First-principles data

Ca₃Al₃N₅ in P1̄, no. 2 by HSE06 → calculated Eg^dir 3.95 eV, calculated band-gap energy (incl. SOC) 3.81 eV
BaFeRhO₆ in P312, no. 149 by r2SCAN+U → calculated Eg^dir 0.63 eV
AgCoF6 in P-1 by HSE06 → calculated Eg^dir 2.23 eV
UICl₂ in Cmcm, no. 63 by r2SCAN+rVV10 → calculated Eg^dir 1.14 eV, calculated band-gap energy (incl. SOC) 0.97 eV
C₂₀H₈Cl₂N₄O₄ in P2₁/c, no. 14 by HSE06 → calculated Eg^dir 3.21 eV, calculated band-gap energy (incl. SOC) 3.18 eV
Ba₃UZr₂O₉ in P3̄m1, no. 164 by HSE06 → calculated Eg^dir 1.78 eV
Pb₃(AsO₄)₂ (lead(II) arsenate) in R3̄m, no. 166 by HSE06 → calculated Eg^dir 4.40 eV, calculated band-gap energy (incl. SOC) 3.89 eV, calculated Eg^dir (with SOC) 4.02 eV
alpha-GeSe in Pnma by GW (G₀W₀@r2SCAN) → calculated Eg^dir 1.53 eV, quasiparticle weight at the valence band maximum 0.77, QP weight at the CBM 0.78, calculated band-gap energy (incl. SOC) 1.51 eV, calculated Eg^dir (with SOC) 1.51 eV [observed: smallest direct gap 1.21 eV (orthorhombic layered, 300 K, photoreflectance), band gap 1.08 eV (powder, optical reflectance)]
Zr₃SBr₇ in P3m1, no. 156 by HSE06 → calculated Eg^dir 1.48 eV
AcBiAs₂ in Pm, no. 6 by HSE06 → calculated Eg^dir 0.62 eV, calculated band-gap energy (incl. SOC) 0.00 eV
Zr₆CBr₁₂ in R3̄, no. 148 by HSE06 → calculated Eg^dir 0.90 eV, calculated band-gap energy (incl. SOC) 0.83 eV
ZnC₄N₆ (zinc dicyanamide) in Pnma, no. 62 by HSE06 → calculated Eg^dir 6.13 eV, calculated band-gap energy (incl. SOC) 6.10 eV